{"compound": "GeTe (germanium telluride)", "space_group": "P63/mmc, no. 194", "method": "r2SCAN", "V/N [Å^3/atom]": 33, "experiment": "GeTe (Fm-3m): volume 26.81 Å³/atom (diffraction)"}
{"compound": "CuPt-ordered Ga0.5Al0.5As", "method": "GW (G₀W₀@PBE)", "computed smallest valence-to-conduction band gap at the same k-point [eV]": 1.681}
{"compound": "cubic potassium hexabromoselenate", "space_group": "Fm-3m, no. 225", "method": "PBE", "V/N [Å^3/atom]": 34, "experiment": "volume 30.91 Å³/atom (diffraction)"}
{"compound": "TaNbCSi", "space_group": "Pmm2, no. 25", "method": "PBEsol", "remark": "without LO-TO splitting", "highest Γ-point phonon frequency [cm⁻¹]": 592}
{"compound": "melilite-type CoBa2Si2O7", "system": "under +3% shear between [110] and [001]", "method": "rigid-ion Morse (force field)", "strain-induced change in total energy [meV per atom]": 1.674, "τ [GPa]": 1.139}
{"compound": "tetragonal PbTiO3", "space_group": "P4mm", "system": "+1.5% uniaxial strain along [110]", "method": "GW (G₀W₀@LDA)", "computed smallest valence-to-conduction band gap at the same k-point [eV]": 3.508}
{"compound": "VTa3O10", "space_group": "Pm, no. 6", "system": "at a pressure of 6 GPa", "method": "WC", "remark": "doubtful", "effective mass of electrons [mₑ]": 1.32}
{"compound": "TaZrHfN3", "space_group": "P3m1, no. 156", "method": "r2SCAN", "density of states within about 0.4 eV of the Fermi energy [states/eV per atom]": 0.347}
{"compound": "WVC2", "space_group": "Pmm2", "method": "PBE", "enthalpy of formation [eV per atom]": -0.1}
{"compound": "ordered W0.5Mo0.5Te2", "space_group": "P-6m2, no. 187", "system": "-3% (0001) biaxial strain", "method": "HSE06@PBE", "computed band gap [eV]": 1.0}
{"compound": "Sn6In3CuAu2", "space_group": "P3m1, no. 156", "system": "+1.6% (0001) biaxial strain", "method": "PET-OMat-S (machine-learned potential)", "strain-induced change in total energy [meV per atom]": 1.845, "mean biaxial stress (tension positive) [GPa]": 0.725}
{"compound": "PtNiSi2", "space_group": "Pmn21", "system": "-1.5% uniaxial strain along [010]", "method": "PBEsol", "V/N [Å^3/atom]": 13}
{"compound": "In2SSe2", "space_group": "P-3m1, no. 164", "method": "PET-OMat-S+D3(BJ) (machine-learned potential)", "V/N [Å^3/atom]": 24}
{"compound": "TiZrHfN3", "space_group": "I4mm, no. 107", "system": "+2.25% biaxial strain in (100), no Poisson relaxation", "method": "SevenNet-l3i5 (machine-learned potential)", "strain-induced change in total energy [meV per atom]": 19.34, "mean biaxial stress (tension positive) [GPa]": 11.68}
{"compound": "Ga4Cr", "space_group": "Immm, no. 71", "system": "using the MoGa4 cell parameters", "method": "WC", "density of states within about 0.2 eV of the Fermi energy [states/eV per atom]": 0.568, "spin polarization P close to the Fermi level [%]": 10.65, "largest on-site spin moment [μB]": 3.297}
{"compound": "KF", "space_group": "Fm-3m", "system": "at 4 GPa", "method": "r2SCAN", "V/N [Å^3/atom]": 17, "experiment": "KF (Fm-3m) at ambient pressure: volume 19.11 Å³/atom (diffraction)"}